Computed values

At the revPBE level, CrWN2 (P-6m2) (-1.5% biaxial strain in the (0001) plane) shows a density of states within about 0.2 eV of the Fermi energy of 0.731 states/eV per atom, an avg. Fermi velocity vF of 3.327 10⁵ m/s, a degree of spin polarisation around EF of 28.48 % and a largest atomic spin magnetic moment of 0.744 μ_B.

According to GGA-PBEsol, ordered In0.5Ga0.5AlO3 (P-3m1) has an atomic volume of 10.3 A^3/atom.

At the GGA-PBEsol level, TiSiC2 (Ima2) shows an atomic volume of 11.6 A^3/atom.

According to LDA, Pb3SO6 (Cmcm) (remark: doubtful: it includes the strain energy of another functional's geometry) has an E_form of -1.54 eV atom⁻¹. Measurements on Pb3SO6 (P21/m) find a formation enthalpy of -334.4 kcal/mol (298 K).

At the LDA level, SmPd2Ga2 (I4/mmm) (+2% biaxial strain in the (110) plane) shows an atomic volume of 18.2 A^3/atom. Experimentally, unstrained SmPd2Ga2 (I4/mmm) has a volume of 18.52 Å³/atom (298 K, diffraction).

According to GGA-PBE, Nd12Fe2Cd2In (I4/mmm) has an atomic volume of 30.0 A^3/atom.

At the GGA-PBE level, cubic ZrN shows a density of states within about 0.2 eV of the Fermi energy of 0.336 states/eV per atom, an avg. Fermi velocity vF of 10.11 10⁵ m/s, a G_Hill of 154.4 GPa, a Hill-averaged Young's modulus of 384.9 GPa, a c11 of 544.1 GPa and a c12 of 106.9 GPa. Experimentally, it has a shear modulus of 160 GPa, a Young's modulus of 510 GPa (fcc), a C11 of 471 GPa (295 K, neutron scattering) and a C12 of 88 GPa (rock salt).

According to GGA-PBEsol, CoNiCu2 (P3m1) (-2.4% biaxial strain in the (0001) plane, other dimensions held) has a net spin moment of 0.44 μB per atom.